First-principles data

formula, symmetry, system, functional, remark, result, experimental value
rock-salt hafnium nitride, Fm-3m, -, r2SCAN meta-GGA, doubtful, DOS near EF (about ±0.4 eV) 0.296 states/eV per atom, -
ZrPt2Se6, P-3m1, "As dopant on a Se site (site 2 of 3), substitution level 1/24", rev-vdW-DF2, -, ΔE_sub 0.4 eV, -
TiTaCN, R3m, "Se dopant on a C site, substitution level 1/7", r2SCAN meta-GGA, -, ΔE_sub 3.5 eV, -
antimony arsenide (SbAs), R3m, "(11-20) facet, 10.1-Å-thick slab", DFT-LDA, -, computed energy gap 0.2 eV, "bulk SbAs (R3m): band gap = 0 eV (metallic, no gap)"
Sn3SiGe4, P3m1, "neutral Sn vacancy (site 1 of 3), 32-atom cell", DFT (PBE), -, DOS near EF (about ±0.4 eV) 0.272 states/eV per atom, -
Zn4S2SeTe, R3m, "neutral vacancy on the S sublattice (site 2 of 2), simulation box of 32 atoms", DFT (PBE), -, computed largest Eg near the Fermi energy 0.512 eV; computed gap between the highest occupied and lowest unoccupied levels 0.512 eV, -
monoclinic lithium carbonate(001) surface, -, 11.5-Å-thick slab, DFT (PBE), -, surface energy γ 0.2 J/m², -
HgZnO2, P3m1, "(11-20) surface, 6.8 Å film", DFT (PBEsol), -, ionization potential (IP) 6.2 eV, -